{"formula": "Li₃NaRb₂Cs₂S₄", "sg": "Fmm2, #42", "xc": "MVS", "hole effective mass (harmonic mean over directions) [m_0]": 1.311}
{"formula": "InAg₂Ni", "sg": "I4/mmm, #139", "case": "constrained to the AuAg₂In lattice", "xc": "r2SCAN", "remark": "doubtful", "mean Fermi velocity ⟨v_F⟩ [10⁵ m/s]": 7.714}
{"formula": "wurtzite GaN", "sg": "P63mc", "case": "+4.5% shear strain between [0001] and [1-100]", "xc": "PET-OMAD-S (machine-learned potential)", "average lattice thermal conductivity at room temperature [W m-1 K-1]": 199.2, "κ_lat ⊥ c at room temperature [W m-1 K-1]": 200.1, "c-axis κ_lat at room temperature [W m-1 K-1]": 197.5, "Tr(κ_L)/3 at room temperature with zero isotopic mass variance [W m-1 K-1]": 260.9, "experiment": "GaN (P63mc): thermal conductivity 2 W/(cm K) (single crystal, 1e+18 carriers per cm³, in the basal plane, 298 K, n-type, laser flash), thermal conductivity 2 W/(cm K) (single crystal, 1e+18 carriers per cm³, along c, 298 K, n-type, laser flash); unstrained GaN (P63mc): thermal conductivity 210 W/(m K) (300 K)"}
{"formula": "Tl₂OsTi", "sg": "F4̄3m, #216", "xc": "SevenNet-l3i5 (machine-learned potential)", "lowest optical phonon frequency at Γ (imaginary shown as negative) [cm⁻¹]": -44.49}
{"formula": "Ti₂InC", "sg": "R3m, #160", "case": "constrained to the MgTi₂C lattice", "xc": "rMS-RPBEl", "electronic DOS in a window of about ±0.2 eV centered on the Fermi energy [states/eV per atom]": 0.385, "mean Fermi velocity ⟨v_F⟩ [10⁵ m/s]": 3.790}
{"formula": "Au₅La", "sg": "P6/mmm, #191", "xc": "r2SCAN", "(ρλ)_c [10⁻¹⁶ Ω m²]": 8.738}
{"formula": "ScTlF₆", "sg": "R3̄, #148", "case": "+3.6% strain along [0001], no Poisson relaxation", "xc": "HSE06+BSE", "E_b^exc of the direct-exciton ground state [eV]": 1.936, "photon energy of the first optically allowed exciton resonance [eV]": 4.331, "index of refraction n at a wavelength of 589 nm accounting for electron-hole attraction": 1.677}
{"formula": "MgCu2GeTe3Se", "sg": "Cm", "xc": "PBEsol", "bulk modulus [GPa]": 54}